DFT results

Crystal  Symmetry  Theory  Result
tetragonal BaMg$_{2}$GaAlN$_{4}$  I-4  an estimate of Ce³⁺'s light (PBEsol ΔSCF and a learned potential's force constants, scaled to measurement)  estimated Ce³⁺ 5d→4f emission energy 2.27 eV
trigonal Ag$_{13}$Te  P3  r²SCAN+rVV10  weighted surface energy γ̄ (Wulff shape) 0.57 J m-2; percentage of total facet area from the dominant form in the equilibrium morphology 61 %; flatness of the Wulff construction 3.18; crystal elongation from the Wulff construction 1; equilibrium morphology sphericity 0.72; 5 nm particle formation energy 0.117 eV atom⁻¹
CuMg2AlTe4  I-42m  r²SCAN+rVV10  bulk elastic modulus 47 GPa
tetragonal TiCo$_{2}$Ni (101) surface  P4/mmm  DFT-r2SCAN  surface energy σ 2.75 J m-2